{"formula": "Y₂Pd₂In", "sg": "P4/mbm, no. 127", "xc": "r2SCAN meta-GGA", "V/N [Å³/atom]": 22.0}
{"formula": "Y2CuTe", "sg": "Cmcm", "xc": "r2SCAN meta-GGA", "V/N [Å³/atom]": 25.6}
{"formula": "AlAsO3", "sg": "R-3", "xc": "r2SCAN meta-GGA", "V/N [Å³/atom]": 13.1}
{"formula": "BN", "sg": "P6₃/mmc, no. 194", "xc": "r²SCAN+rVV10", "V/N [Å³/atom]": 9.5, "observed": "volume = 9.04 Å³/atom (diffraction)"}
{"formula": "YBi₂O₄Br", "sg": "P4/mmm, no. 123", "xc": "r²SCAN+rVV10", "V/N [Å³/atom]": 17.1, "observed": "volume = 17.10 Å³/atom (diffraction)"}
{"formula": "La₄GeTe₃", "sg": "Cmmm, no. 65", "xc": "r2SCAN meta-GGA", "V/N [Å³/atom]": 33.7}
{"formula": "La₂CuAg", "sg": "Amm2, no. 38", "xc": "r2SCAN meta-GGA", "V/N [Å³/atom]": 27.0}
{"formula": "Zr₃Co₃In", "sg": "Cmcm, no. 63", "xc": "r2SCAN meta-GGA", "V/N [Å³/atom]": 16.8}
{"formula": "perovskite YTiO3", "sg": "Pnma", "xc": "r²SCAN+U", "V/N [Å³/atom]": 11.6, "observed": "volume = 11.55 Å³/atom (293 K, diffraction)"}
{"formula": "Ti₂AlB₂", "sg": "P6̄m2, no. 187", "xc": "r2SCAN meta-GGA", "V/N [Å³/atom]": 12.0}
{"formula": "BaGe₂P₂", "sg": "P4₂mc, no. 105", "xc": "r2SCAN meta-GGA", "V/N [Å³/atom]": 25.1, "observed": "volume = 24.66 Å³/atom (diffraction)"}
{"formula": "La₃Bi₃O₁₁", "sg": "Pn3̄, no. 201", "xc": "r2SCAN meta-GGA", "V/N [Å³/atom]": 15.0}
{"formula": "RbLuO₂", "sg": "R3̄m, no. 166", "xc": "HSE06 hybrid DFT", "V/N [Å³/atom]": 16.4, "observed": "volume = 15.98 Å³/atom (diffraction)"}
{"formula": "LuZr₂N₃", "sg": "P3̄m1, no. 164", "xc": "r2SCAN meta-GGA", "V/N [Å³/atom]": 12.4}
{"formula": "MnPd₂Cu₅", "sg": "Pbam, no. 55", "xc": "OFR2", "V/N [Å³/atom]": 12.5}
{"formula": "Zr2CuSi2", "sg": "C2/m", "xc": "r2SCAN meta-GGA", "V/N [Å³/atom]": 16.3}